Calculated properties

Within r2SCAN+SOC, orthorhombic Ca₂Mg₄PdPt₃ (space group Amm2) is found to have a density of states within about 0.4 eV of the Fermi energy of 0.337 states/eV per atom.
Within r2SCAN+SOC, orthorhombic TiGe (space group Cmcm) is found to have a density of states within about 0.2 eV of the Fermi energy of 0.479 states/eV per atom.
Within GGA-PBEsol, β-Mg₂V₂O₇ (-3% biaxial strain in the (010) plane) is found to have a static relative permittivity of 12. Experimentally, unstrained Mg2V2O7 (P-1) has a static permittivity of 10.5 (polycrystal, microwave dielectric measurement).
Within N12, YTlSSe (space group P-6m2) (-1.2% uniaxial strain along [0001]) is found to have an orientationally averaged electronic relative permittivity εr,∞ of 7.454, a polarization-averaged long-wavelength refractive index of 2.730 and a birefringence (ne − no) of 0.100.
tetragonal MgCu₂SbS₄ (space group I4̄2m) was studied in HSE, where its formation energy per atom equals -0.5 eV/atom.
Within rVV10, trigonal Pt₂SeS₃ (space group P3̄m1) is found to have a highest Γ-point phonon frequency of the simulation cell of 318.2 cm^-1 and an E_mix (ref. PtS₂ and PtSe₂, both P3̄m1) of 3.488 meV/atom.
Within GGA-PBEsol, trigonal HfWGaC (space group P3̄m1) is found to have an average volume per atom of 14 Å^3/atom.
trigonal NaGaTe₂ (space group P3̄m1) was studied in PET-OMat-S (machine-learned potential), where its formation energy per atom equals -0.4 eV/atom.
Within DFT-LDA, rhombohedral Sc₃Bi₂ (space group R3̄m) is found to have a formation energy per atom of -0.5 eV/atom.
tetragonal AgCd₂GaSe₄ (space group I4̄2m) was studied in r²SCAN, where its lattice constant a equals 6.082 Å, its lattice constant c equals 11.61 Å, its crystallographic density Dx equals 5.556 g cm⁻³ and its average nearest-neighbor distance equals 2.509 Å. Measurements on AgCd2GaSe4 (orthorhombic wurtzite superstructure) find a density of 5.763 g/cm³ (calculated from lattice parameters).
Within GGA-PBEsol, tetragonal MnZn₂CoSe₄ (space group P4̄2m) (+1.5% uniaxial strain along [001]) (remark: doubtful) is found to have a density of states within about 0.2 eV of the Fermi energy of 0.567 states/eV per atom, a near-EF spin polarization of 100 %, a highest spin moment of any atom of 3.383 Bohr magnetons, an E_strain of 0.700 meV/atom and an applied uniaxial stress (σ > 0 for tension) of 0.451 GPa.
CrB-type YSi was studied in GGA-PBEsol (remark: without LO-TO splitting), where its highest Γ-point phonon frequency equals 349 cm^-1.